Simulation summary

When the (110) surface of Mg6Au3Sn (P4/mmm) is calculated with DFT-PBEsol, the vacuum work function is 4.04 eV. When monoclinic HfZr5C6 (C2/m, no. 12) is calculated with DFT-r2SCAN, the volumetric mass density is 7.54 g/cm3, the signed distance to the hull of all other phases (positive above) is 2 meV per atom, the cohesive energy Ec is 7.72 eV atom⁻¹ and the N(EF) is 0.13 per eV per atom. When CaSi2 (6-layer polytype, R-3m) is measured, the formation enthalpy is -113.4 kJ/mol (powder, 298 K, Knudsen effusion mass spectrometry and microbalance). We ran HSE06+D3 on hexagonal calcium disilicide (P63/mmc, no. 194) and found that its formation enthalpy is -0.39 eV atom⁻¹. When trigonal ThRu2P2 (P3221, no. 154) is calculated with DFT-r2SCAN, the calculated band gap Eg is 0.35 eV. We ran r²SCAN+U on orthorhombic Cu3Ga2VO6 (Cmcm, no. 63) and found that its K0 is 168 GPa. We ran DFT-r2SCAN on tetragonal Au2InAlTe4 (I-4, no. 82) and found that its G is 18 GPa and its Young's modulus of elasticity is 49 GPa. We ran r²SCAN+U on BeVO2 (P3m1) and found that its maximum on-site magnetic moment is 1.98 μ_B, its μ0M is 0.00 T and its ferromagnetic stabilization energy relative to the lowest competing magnetic order is -326 meV per magnetic atom. In experiments on DyHg2 (P6/mmm), the volume is 23.27 Å³/atom (diffraction). We ran DFT-r2SCAN on DyHg2 (P6/mmm) and found that its atomic volume is 23.6 Å³ per atom. We ran DFT-r2SCAN on monoclinic Tl2CuCdScTe4 (Cm, no. 8) and found that its volumetric mass density is 6.88 g/cm3, its signed distance to the hull of all other phases (positive above) is 8 meV per atom and its cohesive energy Ec is 3.15 eV atom⁻¹. We ran DFT-r2SCAN on the (021) surface of orthorhombic MnCoSn (Cmcm, no. 63) and found that its surface energy σ is 1.30 J/m^2. When tetragonal CuGaSi2As4 (I-42m, no. 121) (temperature: 300) is calculated with DFT-r2SCAN, the lattice contribution to the thermal conductivity at room temperature, maximized over direction (Boltzmann equation, r2SCAN functional) is 34.28 W/m·K, the mean κ_lat at room temperature with no phonon–isotope scattering (r2SCAN phonon BTE) is 31.77 W/m·K, the r2SCAN BTE 4ph share of heat-carrying phonon scattering at room temperature is 10.5 %, the cutoff MFP giving half of the total lattice thermal conductivity at room temperature by the BTE with the r2SCAN meta-GGA is 274.1 nm, the lattice thermal conductivity along the a axis at room temperature from the Boltzmann transport equation with r2SCAN is 34.28 W/m·K and the κ_lat,b (300 K, BTE, r2SCAN) is 34.28 W/m·K. When K2BaYSe3I (P21/m) is calculated with DFT-r2SCAN, the net spin moment is 0.00 μ_B/atom. We ran DFT-r2SCAN on the (100) surface of tetragonal LiCu2AlS4 (I-4, no. 82) and found that its surface energy σ is 0.51 J/m^2. We ran DFT-r2SCAN on AgZn2AlSe4 (I-42m) and found that its calculated Eg (direct) is 1.65 eV. When monoclinic Hf2V2O9 (C2/m, no. 12) (temperature: 300) is calculated with r²SCAN+U, the largest principal value of the r2SCAN+U BTE lattice thermal conductivity tensor at room temperature is 4.72 W/m·K, the average κL at room temperature without isotope scattering (r2SCAN+U, phonon BTE) is 4.61 W/m·K, the r2SCAN+U BTE 4ph share of heat-carrying phonon scattering at room temperature is 13.7 %, the thermal-conductivity-weighted median phonon mean free path Λ50 at room temperature (Boltzmann transport, r2SCAN with Hubbard U) is 22.7 nm, the a-axis lattice thermal conductivity κ_lat at room temperature (r2SCAN+U, phonon BTE) is 4.67 W/m·K and the b-axis κL at room temperature from the phonon BTE with r2SCAN+U is 4.51 W/m·K. We ran DFT-r2SCAN on orthorhombic Ti2Nb2O9 (Cmcm, no. 63) and found that its volumetric mass density is 4.22 g/cm3 and its cohesive energy Ec is 6.73 eV atom⁻¹. When HfZr2Pd (Cmcm) is calculated with DFT-r2SCAN, the K0 is 112 GPa. We ran DFT-HSE06 on orthorhombic LiAg2SbSeS3 (Pmn21, no. 31) and found that its calculated Eg (direct) is 1.50 eV. When monoclinic Sn2OIF (P21/m, no. 11) is calculated with DFT-r2SCAN, the calculated band gap Eg is 1.61 eV. We ran DFT-r2SCAN on tetragonal HfIr3H (P4/mmm, no. 123) and found that its K0 is 294 GPa. We ran r²SCAN+U on Cu2MoO4 (P2/c) (temperature: 300) and found that its r²SCAN+U Boltzmann transport lattice thermal conductivity κ_lat along [001] at room temperature is 2.39 W/m·K. We ran HSE06 with spin-orbit coupling on trigonal SbSe (P-3m1, no. 164) and found that its HSE06 band gap including spin–orbit coupling is 0.02 eV, its E_inv (HSE06, negative for inverted bands) is -0.34 eV and its HSE06 topological band gap is 0.00 eV. We ran DFT-r2SCAN on rhombohedral Li2Nb3N4 (R-3m, no. 166) and found that its G is 131 GPa and its Young's modulus of elasticity is 321 GPa. When monoclinic AgAuSiSe3 (Cc, no. 9) is calculated with DFT-r2SCAN, the G is 14 GPa and the Young's modulus of elasticity is 35 GPa. As measured, SrO2 (I4/mmm) has a volume of 13.76 Å³/atom (diffraction). We ran DFT-r2SCAN on tetragonal strontium dioxide (I4/mmm, no. 139) and found that its atomic volume is 13.9 Å³ per atom. We ran DFT-HSE06 on triclinic K3Na2AlGe2S8 (P1, no. 1) and found that its calculated Eg (direct) is 3.88 eV. We ran PBEsol, with HSE06's band energies on tetragonal Ag2InAlSe4 (I-4, no. 82) (carriers: electrons) and found that its μn from full matrix elements, maximum over axes is 800 cm²/(V s), its electron mobility perpendicular to the c axis in a tetragonal, trigonal or hexagonal crystal is 770 cm²/(V s), its mobility of electrons along the unique axis c of a uniaxial crystal is 800 cm²/(V s), its n-type weighted mobility μn(md*/m0)^(3/2) is 42 cm²/(V s), its electron transport lifetime τtr is 68 fs and its magnitude of the thermoelectric power α for electron doping of 10¹⁸ cm⁻³ within that model is 230 uV/K. We ran DFT-r2SCAN on cubic Ta2H3 (Pn-3m, no. 224) and found that its net spin moment is 0.00 μ_B/atom. We ran r²SCAN+rVV10 on trigonal Bi3PdGe2Sb3O18 (P312, no. 149) and found that its atomic volume is 12.8 Å³ per atom. When the (201) surface of Ta2IrB2 (P4/mbm) is calculated with DFT-r2SCAN, the surface energy σ is 2.77 J/m^2. We ran DFT-r2SCAN on orthorhombic Sr2AgSc2Ge2VO12 (Ibca, no. 73) and found that its G is 58 GPa and its Young's modulus of elasticity is 148 GPa. We ran perturbation theory (r²SCAN) on monoclinic Cu2ZnGeTeS3 (Cm, no. 8) and found that its ε_inf specified in the AMSET settings is 9.7.